Simulation summary

| crystal | space group | system | functional | atomic volume [Å3/atom] | lab value |
|---|---|---|---|---|---|
| ordered In₀.₅Ga₀.₅Se | R3̄m, #166 | - | DFT (PBEsol) | 22.4 | - |
| Fe₂Sr₂OS₂Cl₂ | I4/mmm, #139 | uniaxially strained by -2% along [001] | DFT (PBEsol) | 18.3 | - |
| BeMg3Se2Te2 | Pmm2 | - | r2SCAN meta-GGA | 27.2 | - |
| Zn₄HgSTe₄ | R3m, #160 | uniaxially strained by -0.5% along [11̄00] | PET-MAD-S 1.6 (machine-learned potential) | 27.9 | - |
| Cd₅MgS₄Se₂ | Cm, #8 | - | HSE06 hybrid DFT | 26.2 | - |
| Ba2As | I4/mmm | - | r2SCAN meta-GGA | 38.0 | volume = 38.07 Å³/atom (diffraction) |
| Mg-Ir-Rh-In compound Mg₃Ir₂RhIn₃ | P6̄2m, #189 | - | DFT-LDA | 16.8 | - |
| Ag-Sn compound Ag₃Sn | P6₃/mmc, #194 | - | r2SCAN meta-GGA | 18.8 | Ag3Sn (Pmmn): volume = 18.49 Å³/atom (diffraction) |
| TiZrS₄Br₄ | C2, #5 | - | HSE06+D3 | 26.0 | - |
| strontium bismuth oxide (SrBi₂O₆) | P3̄1m, #162 | - | DFT (PBEsol) | 16.0 | volume = 15.77 Å³/atom (diffraction) |
| yttrium zinc antimonide (YZn₆Sb) | P4/mmm, #123 | - | r2SCAN meta-GGA | 18.8 | - |
| D019 WIr3 | P63/mmc | - | DFT-LDA | 14.0 | volume = 14.35 Å³/atom (diffraction) |
| L12 AlNi₃ | - | - | DFT-LDA | 10.5 | - |
| sodium aluminum selenide (NaAlSe₂) | C2, #5 | uniaxially strained by -1.2% along [010] | MACE-MPA-0 (machine-learned potential) | 36.5 | unstrained NaAlSe2 (C2/c): volume = 24.88 Å³/atom (diffraction) |
| AlGa₂PAs₂ | I4̄m2, #119 | - | GFN1-xTB (tight binding) | 22.7 | - |
| MoHfS₂Te₂ | P3m1, #156 | - | r2SCAN+rVV10 | 23.7 | - |